Calculated properties

DFT (PBE) predicts that tetragonal V2RuFe (P4/mmm, #123) (+1.6% biaxial strain in the (100) plane) has a magnetization M of 0.3 μB/atom.

DFT-LDA predicts that 1T-hafnium(IV) selenide (P-3m1, #164) (+3% biaxial strain in the (0001) plane, other dimensions held) has a wavenumber of the lowest-lying optical phonon at the Brillouin zone centre (negative if imaginary) of 95.16 cm⁻¹.

DFT-LDA predicts that monoclinic Cr4TiVC4 (C2/m, #12) has a N(E) within ~0.2 eV of E_F of 0.912 states/eV per atom.

DFT-LDA predicts that orthorhombic Zr2VRu3Si3 (Amm2, #38) has a magnetization M of 0.1 μB/atom.

DFT (PBEsol) gives trigonal Sc5BN6 (P3m1, #156) a theoretical band-gap energy of 1.6 eV.

revPBE gives layered lithium cobalt dioxide (remark: doubtful: it includes the strain energy of another functional's geometry) a formation enthalpy of -1.3 eV per atom. When it is measured, the formation enthalpy is -678.1 kJ/mol (powder, 298 K, high-temperature oxide melt drop solution calorimetry).

optB88-vdW gives scheelite-type NaO4I (I41/a, #88) (+3% biaxial strain in the (001) plane, other dimensions held) (remark: doubtful) a directional harmonic mean hole mass ⟨1/m_h*⟩⁻¹ of 4.319 m0.

PW91 gives tetragonal strontium aluminum niobate (Sr2AlNbO6) (P4/mmm, #123) (-1% biaxial strain in the (100) plane) a theoretical lowest direct bandgap of 1.078 eV.